DFT results

## ZrCu2Cd [Fm-3m], (110) surface
DFT (r2SCAN) results
E_vac − EF: 4.1 eV

## SrCo6O11 [P63/mmc]
DFT (r2SCAN) results
formation energy: -1.5 eV/atom

## Ca2PdAl3 [Cm]
DFT (r2SCAN) results
modulus of rigidity: 30 GPa
Young's modulus: 78 GPa

## Na2BaSnS4 [I-42m]
hybrid DFT (HSE06) results
net magnetization: 0.0 μ_B/atom

## Y4BBr5 [C2/m]
r²SCAN+rVV10 results
modulus of rigidity: 24 GPa
Young's modulus: 58 GPa

## Hf3GeO8 [I-42m]
DFT (r2SCAN) results
single-particle level of the hole polaron measured from the VBM: 1.52 eV
self-trapping energy for holes: 0.49 eV
depth of the self-trapped hole level on O: 1.52 eV

## SrCu2GeS4 [P3221], gap: HSE06, wavelength: 589, thickness: 500
DFT (r2SCAN) results
calculated Kane energy at the minimum direct band gap: 3.07 eV

## LaPdSb2 [P4/nmm]
r²SCAN+rVV10 results
density: 7.93 g cm⁻³
signed distance to the hull of all other phases (positive above): 10 meV/atom
cohesive energy of the solid: 4.56 eV/atom
total DOS at the Fermi energy: 0.68 per eV per atom

## Ba2Zn2P3 [C2/m], Cl interstitial (Cl_i)
r²SCAN+rVV10 results
remark: may include the filling of a band, with the framework broken
binding energy Eb of one inserted Cl atom: 1.74 eV

## Ba3SrNb2O9 [P63/m]
derived from HSE06, and from the study of self-trapping (r²SCAN, with the carrier's self-interaction removed), with any spin-orbit correction results
calculated electron polaron level relative to the valence band maximum, with any spin-orbit correction to Eg: 3.25 eV

## rock-salt LaSb [Fm-3m]
r²SCAN+rVV10 results
cell volume per atom: 35 Å³ per atom
measured: volume = 34.35 Å³/atom (diffraction)

## ThCo2Sn2 [P4/nmm]
DFT (r2SCAN) results
modulus of rigidity: 38 GPa
Young's modulus: 102 GPa

## MgCd2Te3 [Cc]
DD-RSH-CAM with spin-orbit coupling results
calculated smallest vertical gap relative to the band gap Eg, both from DD-RSH-CAM: 0.00 eV

## copper zinc silicon sulfide [Pmn21], (010) surface
DFT (r2SCAN) results
r2SCAN molecular adsorption energy of H2: -0.05 eV

## Ca2Bi2O5 [P-1]
hybrid DFT (HSE06) results
cell volume per atom: 17 Å³ per atom

## Li2CuZn2 [R-3m], (01-12) surface
DFT (r2SCAN) results
E_vac − EF: 2.9 eV